With HSE, we obtain for Ti2AlN (space group P63/mmc) a formation energy of -1.25 eV atom⁻¹.
Calculations on SrBi2Nb2O9 (space group Cmc21) with HSE (remark: without LO-TO splitting) yield a highest phonon wavenumber at q = 0 (without LO–TO splitting) of 904 cm-1.
Calculations on TbVO4 (space group I41/amd) with AM05 yield a bulk modulus B of 134 GPa. When it is measured, the bulk modulus is 122 GPa (zircon, powder, 300 K, high-pressure synchrotron XRD).
With vdW-DF-cx, we obtain for alpha-Co (space group P63/mmc) an orientation-averaged shear modulus G of 119 GPa, a Young's modulus (isotropic average) of 306 GPa, an isotropic Poisson's ratio of 0.287, a c11 of 405 GPa, a c12 of 188 GPa and a c13 of 128 GPa. Experiment gives Co (P63/mmc) a shear modulus of 79 GPa, a Young's modulus of 203 GPa (polycrystal, 298 K), a Poisson's ratio of 0.31 (hexagonal), a C11 of 307 GPa (hcp, 298 K), a C12 of 165 GPa (hcp) and a C13 of 103 GPa (single crystal, 298 K).
With GGA-PBE, we obtain for Sr3Ga3TaSi2O14 (space group P321) an ε(0) of 15.2. When it is measured, the static permittivity is 13.1 (Ca3Ga2Ge4O14 type, single crystal, in the basal plane).
Calculations on natalyite (NaVSi2O6) with HSE yield a c33 of 287 GPa, a c44 of 63.9 GPa and a c66 of 94.3 GPa.
With vdW-DF2, we obtain for InF3 (space group R-3c) a formation energy of -2.66 eV atom⁻¹. Measurements on InF3 (R-3c) find a formation enthalpy of -1189 kJ/mol.
With RPBE, we obtain for dhcp La (space group P63/mmc) a bulk modulus B of 23 GPa. In the lab, it shows a bulk modulus of 24 GPa (dhcp).
With GGA-PBEsol, we obtain for GdCd4O(BO3)3 (space group Cm) a cell volume per atom of 11.9 Å³/atom. When it is measured, the volume is 12.04 Å³/atom (293 K, diffraction).
Calculations on TiP-type MoC with r2SCANh yield an orientation-averaged shear modulus G of 146 GPa, a Young's modulus (isotropic average) of 387 GPa, an isotropic Poisson's ratio of 0.323, a c11 of 574 GPa, a c12 of 168 GPa and a c13 of 320 GPa. As measured, MoC (hexagonal) has a Poisson's ratio of 0.204.
Calculations on theta-Fe4Al13 (space group C2/m) with revTPSS yield a net spin moment of 0.00 μB/atom.
With rVV10, we obtain for Pd(IO3)2 (space group Pbca) a cell volume per atom of 14.9 Å³/atom. Experimentally, it has a volume of 14.76 Å³/atom (293 K, diffraction).
Calculations on Ce6Si4S17 (space group P-1) with revPBE+D3 yield a formation energy of -1.50 eV atom⁻¹.
Calculations on Zr2Co (space group I4/mcm) with optB86b-vdW yield a cell volume per atom of 17.9 Å³/atom. Experiment gives Zr2Co (I4/mcm) a volume of 18.62 Å³/atom (diffraction).
Calculations on Th3Si2 (space group P4/mbm) with HSE yield a formation energy of -0.80 eV atom⁻¹. In the lab, it shows a formation enthalpy of -279.6 kJ/mol (298 K).
Calculations on KSi2P3 (space group C2/c) with rev-vdW-DF2 yield a length of lattice vector a of 10.159 Å, a lattice parameter b of 10.158 Å, a unit-cell parameter c of 21.050 Å and an interaxial angle β of 96.93 °.
Calculations on Tl2S (space group R3) with HSE yield a calculated energy band gap of 1.20 eV. Measurements on Tl2S (R3) find a band gap of 1.12 eV (anti-CdI2-type superstructure, optical absorption).
Calculations on rocksalt BaS (space group Fm-3m) with BLYP yield a c33 of 78.7 GPa, a c44 of 19.4 GPa and a c66 of 19.4 GPa.
With optB86b-vdW, we obtain for BGO (Bi4Ge3O12) a length of lattice vector a of 10.532 Å. Measurements on Bi4Ge3O12 (I-43d) find a = 10.513 Å (X-ray diffraction).
Calculations on chalcopyrite AgGaSe2 with PBE+D3 yield a bulk modulus B of 56 GPa. In the lab, it shows a bulk modulus of 65 GPa (chalcopyrite).
Calculations on rhombohedral CsGeCl3 (space group R3m) with r²SCAN yield a length of lattice vector a of 7.743 Å and a unit-cell parameter c of 9.498 Å.
With HSE06+D3, we obtain for L12 Cu3Au (space group Pm-3m) a bulk modulus B of 168 GPa. In the lab, it shows a bulk modulus of 152 GPa.
With AM05, we obtain for skutterudite IrAs3 a bulk modulus B of 144 GPa. Experiment gives it a bulk modulus of 150 GPa (skutterudite).
With mBJ, we obtain for tetragonal scheelite BiVO4 (at the r2SCAN geometry) a calculated energy band gap of 2.58 eV.
Calculations on xenotime HoPO4 with PBE0, Reuss's bound, as under hydrostatic pressure yield a bulk modulus B of 147 GPa. When it is measured, the bulk modulus is 152 GPa (zircon, single crystal, 300 K, high-pressure single-crystal XRD).
With BLYP, we obtain for CeNi2Al3 (space group P6/mmm) a cell volume per atom of 17.0 Å³/atom.
Calculations on sylvanite (AgAuTe4) with r²SCAN yield a formation energy of -0.09 eV atom⁻¹.
Calculations on alpha-Sb2Te3 with r2SCAN+D4 yield an orientation-averaged shear modulus G of 18.7 GPa, a Young's modulus (isotropic average) of 46.1 GPa, an isotropic Poisson's ratio of 0.229, a c11 of 74.8 GPa, a c12 of 18.6 GPa and a c13 of 16.3 GPa. Measurements on Sb2Te3 (R-3m) find a shear modulus of 18 GPa (polycrystal, 300 K, resonant ultrasound) and a Young's modulus of 45 GPa (polycrystal, 300 K, resonant ultrasound).
Calculations on CsGeB3O7 (space group Pna21) with HSEsol yield a calculated smallest direct gap of 6.74 eV. In experiments on it, the band gap is 5.76 eV.
With HSE, we obtain for HoIr (space group Pm-3m) a cell volume per atom of 19.4 Å³/atom. Experiment gives it a volume of 19.36 Å³/atom (diffraction).
With HSE, we obtain for NaBrO3 (space group P213) a calculated smallest direct gap of 6.57 eV.
With rev-vdW-DF2, we obtain for stibnite-type Bi2S3 a formation energy of -0.42 eV atom⁻¹. When Bi2S3 (Pnma) is measured, the formation enthalpy is -143.1 kJ/mol (orthorhombic, 298 K).